Relaxed structures from a DFT study of interstitial B in NbO2 (I41/a)

They can include metastable forms and reference structures, such as a clean host or a free molecule. Learned potentials proposed many of the starting structures, and made any amorphous part.

A periodic cell (BNb32O64, charge +3), relaxed in r2SCAN with forces of up to 0.25 eV/Å left:
97
Lattice="-6.8629 -6.8629 -2.9952 -6.8629 6.8629 -2.9952 0 0 -11.981" pbc="T T T"
O -11.918 0.149 -16.439
Nb -8.53 5.059 -15.226
Nb -8.714 -2.081 -15.013
O -10.604 -1.782 -14.914
O -10.112 1.661 -14.919
O -7.057 1.798 -14.929
O -6.655 5.181 -14.82
Nb -8.522 -4.942 -13.655
Nb -5.146 -1.588 -13.677
O -8.573 -0.361 -13.584
Nb -8.615 1.824 -13.628
Nb -5.071 5.007 -13.606
O -12.03 0.306 -13.509
O -5.22 0.369 -13.488
O -8.632 3.752 -13.513
O -5.05 -3.569 -13.339
O -8.425 -3.008 -13.251
Nb -12.041 -1.611 -13.314
O -5.052 3.029 -13.32
Nb -5.292 -5.193 -12.142
O -6.537 5.212 -12.079
O -7.226 -5.152 -11.983
O -10.466 -1.734 -12.004
Nb -8.426 -1.411 -11.995
O -9.981 1.639 -12.016
O -6.475 -1.573 -11.911
O -3.695 -1.326 -11.926
O -3.318 1.251 -11.924
O -7.321 1.502 -11.942
Nb -8.461 5.217 -11.887
Nb -11.919 1.644 -11.781
Nb -5.439 1.706 -11.837
B -3.434 -0.05 -11.206
O -8.529 -3.001 -10.563
O -2.122 -0.217 -10.558
O -5.238 3.243 -10.592
O -8.584 3.651 -10.623
O -5.101 -3.846 -10.504
O -4.711 0.161 -10.456
O -8.694 -0.294 -10.421
O -11.978 0.124 -10.381
Nb -8.603 -4.945 -10.349
Nb -5.188 -1.987 -10.306
Nb -8.71 1.729 -10.273
O -7.04 -5.149 -9.113
O -6.681 -1.63 -9.058
O -7.076 1.67 -9.081
O -3.098 1.921 -9.085
O -10.657 -1.779 -8.982
O -3.638 -1.787 -9.028
Nb -5.025 1.777 -9.049
O -6.717 5.14 -8.911
Nb -8.743 -1.754 -8.845
O -10.141 1.738 -8.837
Nb -5.143 5 -7.664
Nb -5.137 -1.61 -7.636
O -8.578 -0.169 -7.583
O -1.804 -0.104 -7.604
Nb -8.556 1.894 -7.588
O -8.59 3.819 -7.555
O -12.01 0.314 -7.463
O -5.114 0.366 -7.53
O -5.187 -3.617 -7.441
O -8.461 -3.253 -7.438
O -5.179 3.044 -7.426
Nb -11.999 -1.608 -7.324
Nb -8.396 -1.666 -6.23
Nb -1.843 -1.648 -6.212
Nb -5.309 -5.175 -6.128
O -10.434 -1.74 -5.976
O -3.777 -1.696 -5.978
O -6.465 -1.643 -5.972
O -7.22 1.636 -5.991
O -9.91 1.666 -6.008
O -3.251 1.745 -6.01
O -6.49 5.139 -6.023
O -7.23 -5.191 -5.916
Nb -8.41 5.132 -5.883
Nb -11.852 1.725 -5.815
Nb -5.273 1.684 -5.79
O -8.521 -3.092 -4.713
Nb -1.686 1.598 -4.652
O -5.234 3.253 -4.577
O -8.656 3.553 -4.568
O -5.141 -3.8 -4.49
O -8.597 -0.441 -4.453
O -1.707 -0.328 -4.515
O -5.153 0.191 -4.438
Nb -8.589 -5.049 -4.296
Nb -5.138 -1.879 -4.343
Nb -8.583 1.481 -4.323
O -6.99 -5.143 -3.053
Nb -5 1.731 -3.102
O -6.687 -1.765 -2.985
O -3.604 -1.682 -3.035
O -3.076 1.753 -2.987
O -1.698 -0.22 -1.525

A periodic cell (BNb32O64, charge +1), relaxed in r2SCAN with forces of up to 0.21 eV/Å left:
97
Lattice="-6.8629 -6.8629 -2.9952 -6.8629 6.8629 -2.9952 0 0 -11.981" pbc="T T T"
O -12.034 0.155 -16.483
O -10.601 -1.665 -15.026
O -10.142 1.738 -14.901
O -7.049 1.731 -14.92
Nb -8.69 -1.669 -14.811
O -6.675 5.007 -14.841
Nb -5.129 -1.608 -13.652
Nb -8.591 1.843 -13.622
Nb -5.082 5.013 -13.646
O -8.457 -3.244 -13.511
O -12.011 0.309 -13.543
O -5.124 -3.594 -13.4
O -8.443 -0.169 -13.392
O -5.144 0.347 -13.435
O -5.108 3.046 -13.447
O -8.622 3.775 -13.408
Nb -11.917 -1.626 -13.318
Nb -5.301 -5.194 -12.163
Nb -8.403 -1.758 -12.172
Nb -1.771 -1.743 -12.148
O -9.97 1.585 -12.002
O -6.44 5.149 -11.998
O -7.224 -5.085 -11.906
O -6.433 -1.761 -11.94
O -3.743 -1.657 -11.932
Nb -5.324 1.74 -11.898
O -7.265 1.793 -11.88
O -10.363 -1.638 -11.843
Nb -11.918 1.58 -11.809
O -3.261 1.572 -11.835
Nb -8.356 5.183 -11.843
Nb -1.663 1.562 -10.585
O -5.117 3.282 -10.638
O -1.54 -0.367 -10.528
O -8.617 3.699 -10.458
O -5.161 -3.874 -10.406
O -8.505 -3.041 -10.444
Nb -4.998 -2.021 -10.401
O -8.143 -0.303 -10.367
O -5.633 0.158 -10.379
Nb -8.607 -5.01 -10.29
O -12.061 0.136 -10.337
Nb -8.738 1.777 -10.322
B -6.835 -0.372 -9.908
O -3.535 -1.588 -9.104
O -3.096 1.763 -9.072
O -7.061 -5.228 -9.028
O -10.703 -1.733 -8.974
O -6.656 -1.455 -9.034
O -7.095 1.772 -9.049
Nb -5.042 1.838 -9.041
O -6.67 5.174 -9.016
O -10.2 1.699 -8.864
Nb -8.849 -1.813 -8.762
Nb -5.154 5.045 -7.685
O -5.181 -3.616 -7.616
Nb -5.022 -1.588 -7.618
O -1.734 -0.116 -7.618
O -5.132 0.373 -7.579
Nb -8.622 1.878 -7.614
O -8.568 3.829 -7.563
O -8.538 -0.223 -7.533
O -12.096 0.339 -7.509
O -8.466 -3.265 -7.414
O -5.179 3.086 -7.439
Nb -12.113 -1.568 -7.349
Nb -5.347 -5.124 -6.148
O -10.495 -1.767 -6.089
Nb -8.41 -1.698 -6.103
O -6.461 -1.721 -6.082
Nb -1.818 -1.584 -6.131
O -6.521 5.106 -6.059
O -3.77 -1.709 -5.983
O -9.978 1.686 -6.019
O -7.262 1.681 -6.029
O -3.31 1.735 -6.015
O -7.283 -5.132 -5.936
Nb -11.93 1.745 -5.839
Nb -5.327 1.708 -5.816
Nb -8.437 5.137 -5.82
O -5.187 0.154 -4.567
Nb -1.749 1.588 -4.645
O -8.589 3.572 -4.566
O -5.183 -3.77 -4.539
O -8.621 -3.052 -4.486
O -8.611 -0.345 -4.543
O -5.224 3.24 -4.525
O -1.697 -0.339 -4.436
Nb -8.643 -5.015 -4.31
Nb -5.138 -1.852 -4.332
Nb -8.61 1.595 -4.315
Nb -5.039 1.682 -3.166
O -7.056 -5.135 -3.112
O -3.595 -1.73 -3.063
O -6.673 -1.67 -3.048
O -3.111 1.738 -2.976
O -1.73 -0.18 -1.519

A periodic cell (BNb32O64, charge +2, atomic moments summing to 0.9 μB), relaxed in r2SCAN with forces of up to 0.19 eV/Å left:
97
Lattice="-6.8629 -6.8629 -2.9952 -6.8629 6.8629 -2.9952 0 0 -11.981" pbc="T T T"
O -12.028 0.156 -16.482
O -10.598 -1.661 -15.024
O -10.14 1.726 -14.899
O -7.048 1.725 -14.915
Nb -8.685 -1.665 -14.812
O -6.673 5.016 -14.828
Nb -5.128 -1.608 -13.65
Nb -8.594 1.843 -13.62
Nb -5.075 5.01 -13.643
O -8.481 -3.25 -13.516
O -12.006 0.308 -13.539
O -5.101 -3.596 -13.395
O -8.456 -0.168 -13.384
O -5.139 0.345 -13.436
O -5.102 3.049 -13.443
O -8.62 3.772 -13.41
Nb -11.917 -1.626 -13.319
Nb -5.301 -5.193 -12.163
Nb -8.4 -1.764 -12.175
Nb -1.763 -1.75 -12.151
O -9.971 1.599 -12.001
O -6.439 5.15 -11.999
O -7.222 -5.09 -11.904
O -6.432 -1.765 -11.939
O -3.74 -1.642 -11.927
Nb -5.326 1.737 -11.906
O -7.258 1.796 -11.875
O -10.361 -1.634 -11.848
Nb -11.918 1.58 -11.808
O -3.258 1.57 -11.833
Nb -8.357 5.179 -11.843
Nb -1.66 1.555 -10.582
O -5.102 3.279 -10.643
O -8.513 -3.047 -10.455
O -1.555 -0.364 -10.524
O -8.628 3.704 -10.455
O -5.154 -3.875 -10.412
Nb -4.992 -2.026 -10.403
O -8.141 -0.307 -10.37
O -5.629 0.16 -10.382
Nb -8.609 -5.014 -10.289
O -12.049 0.138 -10.336
Nb -8.739 1.775 -10.318
B -6.833 -0.369 -9.909
O -3.533 -1.591 -9.104
O -3.101 1.757 -9.073
O -7.06 -5.215 -9.031
O -10.699 -1.732 -8.97
O -6.65 -1.453 -9.037
O -7.093 1.761 -9.041
Nb -5.044 1.847 -9.042
O -6.671 5.181 -9.01
O -10.198 1.676 -8.86
Nb -8.845 -1.823 -8.768
Nb -5.148 5.046 -7.687
O -5.177 -3.61 -7.621
Nb -5.017 -1.585 -7.609
O -1.734 -0.115 -7.628
O -5.126 0.374 -7.586
Nb -8.627 1.881 -7.607
O -8.576 3.826 -7.563
O -8.547 -0.23 -7.54
O -12.099 0.339 -7.506
O -8.484 -3.269 -7.399
Nb -12.122 -1.565 -7.354
O -5.174 3.088 -7.437
Nb -5.348 -5.119 -6.149
O -10.504 -1.758 -6.095
Nb -8.411 -1.696 -6.105
O -6.462 -1.717 -6.081
Nb -1.81 -1.579 -6.13
O -6.52 5.107 -6.067
O -3.765 -1.697 -5.982
O -9.983 1.689 -6.019
O -7.262 1.678 -6.029
O -3.31 1.74 -6.016
O -7.28 -5.144 -5.933
Nb -11.934 1.742 -5.841
Nb -5.328 1.706 -5.818
Nb -8.436 5.139 -5.816
O -5.176 0.155 -4.564
Nb -1.748 1.586 -4.647
O -8.614 3.569 -4.569
O -5.169 -3.77 -4.544
O -8.636 -3.054 -4.494
O -8.619 -0.345 -4.546
O -5.22 3.242 -4.529
O -1.712 -0.337 -4.426
Nb -8.649 -5.01 -4.314
Nb -5.134 -1.854 -4.334
Nb -8.608 1.592 -4.315
Nb -5.042 1.687 -3.173
O -7.059 -5.112 -3.116
O -6.672 -1.681 -3.052
O -3.597 -1.732 -3.062
O -3.115 1.727 -2.974
O -1.739 -0.179 -1.512

A periodic cell (BNb32O64, charge +5), relaxed in r2SCAN with forces of up to 0.17 eV/Å left:
97
Lattice="-6.8629 -6.8629 -2.9952 -6.8629 6.8629 -2.9952 0 0 -11.981" pbc="T T T"
O -11.944 0.124 -16.405
O -10.624 -1.808 -14.988
O -6.993 1.714 -14.914
O -10.075 1.797 -14.882
Nb -8.506 -1.63 -14.8
Nb -5.205 5 -13.707
O -8.44 -3.297 -13.595
Nb -8.527 1.893 -13.62
Nb -8.338 -5.255 -13.542
O -5.211 -3.58 -13.471
Nb -5.566 -1.637 -13.517
Nb -11.828 -1.509 -13.502
O -5.177 0.304 -13.396
O -11.914 0.367 -13.405
O -5.139 3.06 -13.392
O -8.469 3.845 -13.433
O -8.598 -0.065 -13.329
Nb -8.498 -1.74 -12.215
Nb -5.211 -5.147 -12.146
Nb -1.937 -1.757 -12.12
O -9.949 1.923 -12.086
O -10.651 -1.928 -12.041
O -3.84 -1.759 -12.029
O -6.413 5.171 -11.984
O -7.16 -5.191 -11.864
Nb -5.026 1.641 -11.883
O -3.103 1.758 -11.872
Nb -8.423 5.219 -11.875
O -6.54 -1.709 -11.803
Nb -11.913 1.763 -11.747
O -7.222 1.846 -11.645
O -8.572 -3.083 -10.565
O -12.03 0.081 -10.578
O -5.147 0.157 -10.558
O -5.159 -3.781 -10.501
O -8.786 -0.412 -10.515
O -1.655 -0.357 -10.548
O -8.208 3.623 -10.47
Nb -9.1 1.409 -10.419
B -7.052 2.715 -10.448
O -5.635 3.135 -10.41
Nb -8.524 -4.973 -10.284
Nb -5.094 -1.875 -10.3
O -7.304 1.851 -9.22
O -10.565 -1.847 -9.109
O -6.665 -1.744 -9.075
Nb -12.026 1.645 -9.128
O -3.05 1.725 -9.05
O -6.513 5.228 -9.086
Nb -8.463 5.255 -9.105
Nb -4.915 1.605 -9.042
O -7.042 -5.083 -8.927
O -3.535 -1.792 -8.944
Nb -8.615 -1.783 -8.809
O -10.044 1.744 -8.721
Nb -12.057 -1.614 -7.661
Nb -5.142 -1.635 -7.646
O -8.527 -0.153 -7.603
O -1.672 -0.131 -7.571
O -5.279 3.005 -7.58
O -8.591 3.818 -7.574
O -5.236 0.345 -7.453
O -11.947 0.284 -7.433
Nb -8.505 1.895 -7.372
Nb -5.249 4.985 -7.368
O -5.195 -3.573 -7.304
O -8.611 -3.235 -7.329
O -3.636 -1.702 -6.094
Nb -8.57 -1.635 -6.112
O -3.257 1.738 -6.095
O -7.189 -5.195 -5.995
O -10.59 -1.728 -5.985
O -6.582 -1.665 -5.983
O -9.916 1.766 -6.016
O -6.747 5.099 -6.021
O -7.172 1.72 -5.947
Nb -11.934 1.686 -5.806
Nb -5.18 1.722 -5.8
Nb -5.06 -1.891 -4.726
Nb -1.743 1.632 -4.619
O -8.61 3.626 -4.598
O -8.584 -3.04 -4.477
O -8.655 -0.284 -4.509
O -1.759 -0.32 -4.46
O -5.084 0.172 -4.472
Nb -8.519 -4.964 -4.439
O -5.136 -3.772 -4.449
O -5.098 3.24 -4.384
Nb -8.558 1.644 -4.271
O -6.539 -1.66 -3.259
O -7.003 -5.212 -3.191
Nb -5.001 1.675 -3.133
O -3.898 -1.725 -3.02
O -6.618 5.098 -3.038
O -3.056 1.674 -2.914
Nb -1.936 -1.675 -2.836
O -1.791 -0.207 -1.447

A periodic cell (BNb32O64, charge +4, atomic moments summing to 0.9 μB), relaxed in r2SCAN with forces of up to 0.15 eV/Å left:
97
Lattice="-6.8629 -6.8629 -2.9952 -6.8629 6.8629 -2.9952 0 0 -11.981" pbc="T T T"
O -11.948 0.154 -16.49
Nb -8.533 5.099 -15.24
O -7.016 -5.099 -15.039
Nb -8.715 -2.048 -15.007
O -7.069 1.815 -14.974
O -10.608 -1.79 -14.926
O -10.124 1.653 -14.914
O -6.695 5.171 -14.798
Nb -5.135 -1.562 -13.671
Nb -8.527 -4.921 -13.639
O -8.572 -0.333 -13.641
Nb -8.626 1.867 -13.626
Nb -5.084 5.001 -13.627
O -12.042 0.291 -13.531
O -5.205 0.417 -13.507
O -8.653 3.772 -13.513
O -5.031 -3.552 -13.364
O -8.423 -2.981 -13.264
Nb -12.041 -1.617 -13.326
O -5.029 3.008 -13.22
Nb -5.292 -5.192 -12.169
O -6.543 5.187 -12.077
O -7.221 -5.145 -11.98
O -10.455 -1.722 -12.015
Nb -8.419 -1.344 -12.041
O -9.977 1.574 -12.019
O -6.464 -1.544 -11.915
O -3.695 -1.308 -11.923
O -3.311 1.279 -11.904
O -7.346 1.467 -11.947
Nb -8.462 5.206 -11.861
Nb -11.926 1.58 -11.779
Nb -5.461 1.668 -11.779
B -3.419 -0.042 -11.191
O -8.496 -2.987 -10.679
O -2.103 -0.205 -10.555
O -5.248 3.223 -10.559
O -8.602 3.622 -10.588
O -5.091 -3.87 -10.481
Nb -8.596 -4.964 -10.351
O -8.685 -0.371 -10.373
O -4.695 0.156 -10.436
Nb -5.187 -2.012 -10.31
O -11.961 0.084 -10.337
Nb -8.717 1.687 -10.278
O -7.029 -5.168 -9.096
O -3.63 -1.783 -9.051
O -7.084 1.612 -9.061
Nb -5.024 1.762 -9.058
O -3.09 1.921 -9.05
Nb -8.735 -2.007 -8.99
O -6.658 -1.694 -8.995
O -10.636 -1.865 -8.935
O -6.701 5.111 -8.898
O -10.137 1.67 -8.812
O -8.583 -0.372 -7.654
Nb -5.131 4.979 -7.663
Nb -8.543 -5.128 -7.63
Nb -5.101 -1.694 -7.628
O -1.782 -0.112 -7.554
Nb -8.554 1.882 -7.599
O -5.129 -3.673 -7.45
O -5.113 0.343 -7.548
O -8.586 3.779 -7.538
O -12.067 0.248 -7.432
O -5.196 3.013 -7.426
O -8.451 -3.057 -7.33
Nb -1.822 -1.649 -6.189
Nb -5.299 -5.222 -6.086
Nb -8.421 -1.433 -6.073
O -6.501 5.116 -6.056
O -10.434 -1.687 -6.015
O -3.774 -1.66 -5.954
O -6.455 -1.583 -5.985
O -7.244 1.493 -6.007
O -9.908 1.595 -6.037
O -3.259 1.667 -6.003
O -7.224 -5.136 -5.923
Nb -5.264 1.545 -5.876
Nb -8.415 5.217 -5.916
Nb -11.865 1.716 -5.839
O -8.522 -3.039 -4.724
O -5.259 3.119 -4.686
O -1.675 -0.229 -4.557
O -8.653 3.597 -4.649
O -5.129 -3.767 -4.487
Nb -5.14 -1.853 -4.352
O -8.595 -0.397 -4.407
O -5.148 0.329 -4.358
Nb -8.602 -5.001 -4.309
Nb -8.616 1.636 -4.322
Nb -5.18 5.144 -4.325
O -3.603 -1.633 -3.069
O -6.677 -1.734 -2.992
O -3.098 1.837 -3.046
Nb -5.021 1.933 -2.972
O -1.694 -0.159 -1.533

A periodic cell (BNb32O64, charge +7), relaxed in r2SCAN with forces of up to 0.42 eV/Å left:
97
Lattice="-6.8629 -6.8629 -2.9952 -6.8629 6.8629 -2.9952 0 0 -11.981" pbc="T T T"
O -12.125 0.039 -16.366
O -10.624 -1.74 -14.984
O -10.138 1.727 -14.912
O -7.034 1.772 -14.916
O -6.712 5.023 -14.886
Nb -8.686 -1.546 -14.818
Nb -8.462 -5.099 -13.556
O -8.421 -3.158 -13.593
Nb -5.129 -1.749 -13.642
Nb -8.596 1.887 -13.635
Nb -5.125 4.935 -13.64
O -5.158 -3.667 -13.465
O -5.184 0.301 -13.504
O -11.957 0.421 -13.401
O -5.059 2.976 -13.428
O -8.641 3.854 -13.399
Nb -11.883 -1.452 -13.312
O -8.483 -0.049 -13.284
Nb -5.28 -5.214 -12.176
Nb -1.855 -1.743 -12.187
Nb -8.406 -1.696 -12.14
O -6.482 -1.66 -11.951
Nb -5.078 1.504 -12.034
O -7.237 -5.242 -11.903
O -10.465 -1.82 -11.902
O -3.79 -1.655 -11.931
O -3.173 1.792 -11.877
O -9.967 1.888 -11.914
O -7.105 2.167 -11.876
O -6.526 4.71 -11.867
B -6.829 3.436 -11.152
O -5.217 -3.757 -10.68
O -8.58 -3.128 -10.628
Nb -11.986 -1.587 -10.594
O -1.602 -0.273 -10.598
O -8.633 -0.41 -10.461
O -11.932 0.416 -10.514
O -5.199 0.366 -10.476
O -5.5 3.135 -10.466
O -8.149 3.741 -10.478
Nb -8.591 -5.057 -10.308
Nb -5.152 -1.812 -10.301
Nb -8.63 1.475 -10.315
Nb -1.687 -1.483 -9.109
O -3.098 1.718 -9.094
O -10.118 1.842 -9.057
O -7.032 -5.121 -8.968
Nb -5.031 -4.757 -8.982
O -10.666 -1.758 -8.983
O -6.757 -1.779 -9.039
O -7.11 1.666 -8.987
O -6.573 5.201 -9.001
Nb -8.73 -1.982 -8.915
O -3.559 -1.62 -8.904
Nb -5.059 1.738 -8.825
Nb -5.173 -1.806 -7.678
O -8.654 -0.338 -7.598
O -5.21 0.275 -7.563
Nb -8.632 1.701 -7.597
O -1.617 -0.369 -7.478
O -11.991 0.242 -7.491
O -5.193 3.157 -7.529
O -8.546 3.742 -7.527
O -5.283 -3.756 -7.268
O -8.601 -3.208 -7.236
O -3.7 -1.806 -6.119
Nb -8.43 -1.619 -6.064
O -3.33 1.626 -6.12
O -7.253 -5.184 -6.016
O -10.496 -1.77 -5.978
O -6.521 -1.703 -5.969
O -9.994 1.62 -6.013
O -7.271 1.622 -6.045
O -6.505 5.244 -6.049
Nb -5.305 -5.274 -5.915
Nb -1.793 -1.714 -5.892
Nb -5.316 1.652 -5.893
Nb -11.955 1.599 -5.813
Nb -8.443 5.202 -5.85
Nb -1.784 1.741 -4.698
O -5.129 0.153 -4.551
O -5.195 3.191 -4.621
O -8.609 3.622 -4.633
O -5.112 -3.844 -4.508
O -8.625 -0.293 -4.523
O -1.726 -0.307 -4.544
Nb -8.591 -4.945 -4.446
O -8.594 -3.013 -4.423
Nb -5.127 -1.871 -4.378
Nb -8.598 1.668 -4.324
Nb -5.191 5.128 -4.306
O -7.052 -5.167 -3.187
Nb -5.047 1.697 -3.214
O -6.645 -1.652 -3.086
O -3.608 -1.676 -3.082
O -3.116 1.674 -2.971
O -1.768 -0.175 -1.469

A periodic cell (BNb32O64, charge +3), relaxed in r2SCAN with forces of up to 0.29 eV/Å left:
97
Lattice="-6.8629 -6.8629 -2.9952 -6.8629 6.8629 -2.9952 0 0 -11.981" pbc="T T T"
Nb -11.889 -1.635 -16.609
O -11.828 0.354 -16.182
Nb -8.503 5.151 -15.135
O -7.023 -5.324 -14.981
Nb -8.658 -2.143 -15.018
O -7.048 1.676 -15.018
O -10.566 -1.838 -14.942
O -10.092 2.104 -14.89
O -6.676 5.013 -14.703
Nb -8.63 -5.048 -13.701
Nb -5.135 -1.968 -13.661
O -8.535 -0.486 -13.561
Nb -8.51 1.372 -13.575
O -5.208 -3.938 -13.456
O -11.953 0.241 -13.469
O -5.11 3.191 -13.515
O -8.999 3.633 -13.54
O -5.089 0.039 -13.439
O -8.509 -3.111 -13.285
Nb -5.26 1.669 -12.228
Nb -8.436 5.141 -12.197
O -10.393 -1.67 -12.06
O -7.267 -5.187 -12.002
O -6.476 -1.787 -11.981
O -9.896 1.653 -12.047
O -7.25 1.79 -12.012
O -6.531 5.147 -11.988
O -3.709 -2.165 -11.931
Nb -11.875 1.746 -11.853
O -3.33 1.673 -11.926
Nb -5.42 -5.205 -11.769
Nb -8.456 -1.699 -11.739
B -3.445 -3.441 -11.217
O -5.223 3.076 -10.686
O -4.745 -3.64 -10.494
O -1.793 -0.274 -10.544
O -8.522 -0.108 -10.477
O -11.948 0.203 -10.514
O -8.622 3.892 -10.53
O -8.574 -3.209 -10.442
O -5.199 0.455 -10.45
Nb -5.216 -1.408 -10.324
Nb -8.63 1.921 -10.343
Nb -5.118 5.016 -10.289
O -6.944 -5.054 -9.213
Nb -8.764 -1.651 -9.092
O -6.67 -1.706 -8.953
O -3.667 -1.628 -8.999
O -7.082 1.845 -9.008
O -3.162 1.809 -9.003
O -6.709 5.254 -8.983
O -10.675 -1.736 -8.894
O -10.106 1.815 -8.904
Nb -5.061 2.12 -8.943
O -1.762 -0.336 -7.772
O -11.997 0.324 -7.705
Nb -5.11 5.028 -7.668
O -8.501 -3.146 -7.571
Nb -5.131 -1.474 -7.638
O -8.524 -0.171 -7.563
Nb -8.586 1.948 -7.602
O -5.093 -3.546 -7.496
O -5.192 0.48 -7.47
O -8.551 3.877 -7.542
Nb -12.064 -1.629 -7.3
Nb -1.784 1.617 -7.305
O -5.188 3.081 -7.217
Nb -8.419 -1.654 -6.278
Nb -5.275 -5.115 -6.228
O -7.196 -5.145 -5.969
O -10.419 -1.705 -6.028
O -6.49 -1.693 -5.968
O -3.757 -1.614 -5.98
Nb -1.804 -1.335 -6.019
Nb -11.916 1.338 -5.988
O -9.959 1.627 -5.989
O -7.247 1.679 -5.963
O -3.306 1.687 -5.961
O -6.494 5.161 -6.039
Nb -8.412 5.12 -5.788
Nb -5.278 1.656 -5.693
O -8.554 -3.085 -4.773
Nb -1.644 1.634 -4.697
O -8.611 -0.448 -4.485
O -8.555 3.572 -4.508
O -5.167 -3.896 -4.434
Nb -5.117 -1.961 -4.385
O -5.196 0.162 -4.42
Nb -8.586 1.505 -4.359
O -5.219 3.146 -4.398
Nb -8.606 -5.034 -4.345
O -1.711 -0.33 -4.301
O -3.05 1.733 -3.103
O -3.607 -1.851 -3.047
O -6.659 -1.843 -3.007
Nb -4.967 1.623 -2.876
O -1.847 -0.204 -1.492

A periodic cell (BNb32O64, charge +5), relaxed in r2SCAN with forces of up to 0.19 eV/Å left:
97
Lattice="-6.8629 -6.8629 -2.9952 -6.8629 6.8629 -2.9952 0 0 -11.981" pbc="T T T"
O -11.936 0.14 -16.487
Nb -8.521 5.102 -15.238
O -7.026 -5.103 -15.033
Nb -8.706 -2.034 -15.004
O -7.069 1.824 -14.964
O -10.599 -1.792 -14.921
O -10.128 1.645 -14.91
O -6.683 5.174 -14.786
Nb -5.129 -1.586 -13.684
Nb -8.535 -4.913 -13.632
O -8.568 -0.328 -13.644
Nb -8.635 1.88 -13.611
Nb -5.066 4.981 -13.627
O -12.058 0.284 -13.514
O -5.201 0.401 -13.51
O -8.664 3.783 -13.513
O -5.044 -3.569 -13.356
O -8.434 -2.978 -13.251
Nb -12.035 -1.627 -13.326
O -5.014 2.994 -13.218
Nb -5.298 -5.211 -12.168
Nb -8.408 -1.335 -12.052
O -6.529 5.175 -12.084
O -7.235 -5.166 -11.984
O -10.455 -1.721 -12.009
O -7.355 1.463 -11.95
O -9.993 1.597 -12.007
O -6.475 -1.552 -11.923
O -3.688 -1.31 -11.93
O -3.306 1.272 -11.901
Nb -8.443 5.213 -11.881
Nb -11.935 1.602 -11.778
Nb -5.469 1.651 -11.782
B -3.415 -0.048 -11.195
O -8.499 -2.987 -10.598
O -2.106 -0.21 -10.553
O -5.243 3.205 -10.556
O -8.596 3.633 -10.625
O -5.113 -3.88 -10.495
Nb -8.616 -4.987 -10.372
O -8.686 -0.343 -10.385
O -11.976 0.088 -10.365
O -4.686 0.151 -10.443
Nb -5.175 -2.023 -10.325
Nb -8.709 1.723 -10.268
O -7.062 -5.174 -9.106
Nb -5.037 1.737 -9.063
Nb -8.747 -1.895 -8.984
O -3.63 -1.787 -9.041
O -6.645 -1.629 -9.019
O -7.096 1.624 -9.017
O -3.092 1.925 -9.042
O -10.647 -1.825 -8.943
O -6.701 5.092 -8.896
O -10.14 1.658 -8.818
Nb -5.109 -1.7 -7.665
Nb -5.13 4.968 -7.666
Nb -8.534 -5.169 -7.595
O -8.585 -0.368 -7.627
O -1.785 -0.118 -7.581
Nb -8.574 1.916 -7.592
O -5.092 0.344 -7.522
O -8.598 3.802 -7.522
O -5.153 -3.667 -7.396
O -8.453 -3.042 -7.432
O -12.074 0.25 -7.426
O -5.165 3.003 -7.43
Nb -1.824 -1.654 -6.205
Nb -5.304 -5.231 -6.095
O -6.496 5.113 -6.059
O -10.43 -1.696 -6.029
O -3.76 -1.673 -5.974
O -6.46 -1.6 -5.992
Nb -8.403 -1.434 -6.033
O -7.244 1.489 -6.009
O -9.913 1.606 -6.017
O -3.215 1.666 -5.986
O -7.241 -5.134 -5.909
Nb -5.294 1.554 -5.873
Nb -8.409 5.224 -5.903
Nb -11.87 1.699 -5.839
O -8.529 -3.041 -4.742
O -5.233 3.122 -4.689
O -8.636 3.601 -4.658
O -1.661 -0.241 -4.562
O -5.132 -3.783 -4.492
Nb -5.129 -1.873 -4.369
O -8.584 -0.385 -4.404
O -5.133 0.317 -4.376
Nb -8.612 -4.997 -4.304
Nb -8.623 1.66 -4.306
Nb -5.182 5.144 -4.32
O -3.599 -1.641 -3.076
O -6.666 -1.732 -3.002
O -3.089 1.842 -3.048
Nb -5.028 1.906 -2.969
O -1.694 -0.156 -1.528
